compound, symmetry, case, method, remark, ΔEf [eV per atom], measured
HfTiO4 (hafnium titanate), "C2/m, No. 12", "ordered, space group C2/m, 25% unlike pairs", PBEsol, doubtful: it includes the strain energy of another functional's geometry, -3.35, "HfTiO4 (orthorhombic alpha-PbO2 type, disordered, Pbcn): formation enthalpy = -3.513 eV/atom (powder, 298 K, oxide-melt solution calorimetry with tabulated oxide enthalpies)"
SnZnTe2, "P-6m2, No. 187", -, PBE+D3(BJ), -, -0.09, -
ZrTa5C6, "P-3m1, No. 164", -, PET-OMAD-S (machine-learned potential), -, -0.76, -
La6ZnSiC2, "P4/mmm, No. 123", -, PBEsol, -, -0.15, -
ZrTa2N3, "I4/mmm, No. 139", -, PBE, -, -1.12, -
InSbS3, "C2/m, No. 12", -, TPSS, doubtful: it includes the strain energy of another functional's geometry, -0.35, -
Tl2FBr, "P4/mmm, No. 123", -, LDA, -, -1.31, -
Sn2SbS2I3, "Cmc21, No. 36", -, PBE, doubtful: it includes the strain energy of another functional's geometry, -0.44, -
InAgO, C2/m, -, LDA, doubtful: it includes the strain energy of another functional's geometry, -0.40, -
Ba2ZrTiO6, "P4/mmm, No. 123", -, MS2, doubtful: it includes the strain energy of another functional's geometry, -3.42, -
MgAl2O4 spinel, Fd-3m, -, MACE-MPA-0 (machine-learned potential), -, -3.13, "formation enthalpy = -553 kcal/mol (spinel, 298 K)"
Pb3SnTi2O9, "P4mm, No. 99", -, LAK, doubtful: it relaxed to a cell whose proportions differ from the given one's by over 8%, -2.36, -